Within PBEsol, Li2ZnBr2Cl2 (space group Cmm2, #35) is found to have a volume of 24.5 Å³ per atom.
Pb2Cd2Se3Te (space group Pm, #6) was studied in PBEsol, where its volume equals 34.7 Å³ per atom.
Within r²SCAN, C15 TiCo2 (biaxial ε∥ = +1%, (110) plane) is found to have a volume of 12.0 Å³ per atom. As measured, unstrained TiCo2 (Fd-3m) has a volume of 12.55 Å³/atom (diffraction).
Within HSE06, BaTiAs2O8 (space group C2/m, #12) is found to have a volume of 15.0 Å³ per atom.